According to PBEsol, monoclinic Ga₄PAsSb₂ (space group Cm) has a formation energy of -0.18 eV/atom. At the r²SCAN+rVV10 level, Ni12AlBi3 (space group P4/mmm) shows a formation energy of 0.05 eV/atom. At the PBEsol level, tetragonal HfReIr₂Co₂Al₂ (space group P4̄m2) shows a formation energy of -0.47 eV/atom. According to PBEsol, monoclinic RbNbCl₆ (space group C2/m) (remark: doubtful: it relaxed to a cell whose proportions differ from the given one's by over 8%) has a formation energy of -1.55 eV/atom. According to r2SCAN, tetragonal WAu₈ (space group I4/mmm) (remark: doubtful: it includes the strain energy of another functional's geometry) has a formation energy of 0.28 eV/atom. At the HSE06 level, tetragonal HfZr₂In (space group P4/mmm) (remark: doubtful: it includes the strain energy of another functional's geometry) shows a formation energy of -0.22 eV/atom. At the PBEsol level, rhombohedral TiFeO₃ (space group R3c) shows a formation energy of -2.27 eV/atom. Experimentally, TiFeO3 (R-3) has a formation enthalpy of -2.565 eV/atom (298 K, Kubaschewski's thermochemical tables). At the PBEsol level, tetragonal Y₂AuPt₃ (space group P4mm) shows a formation energy of -0.86 eV/atom. At the r2SCAN level, N-Nb₂O₅ shows a formation energy of -2.89 eV/atom. When Nb2O5 (phase not stated) is measured, the formation enthalpy is -1905 kJ/mol (298 K). According to r2SCAN, NbIr2 (space group Fd-3m) has a formation energy of -0.26 eV/atom. According to MACE-MPA-0 (machine-learned potential), Mg2HgSnSe4 (space group Pmm2) has a formation energy of -0.71 eV/atom. According to mBEEF, CsGeBiBr6 (space group P312) has a formation energy of -1.10 eV/atom.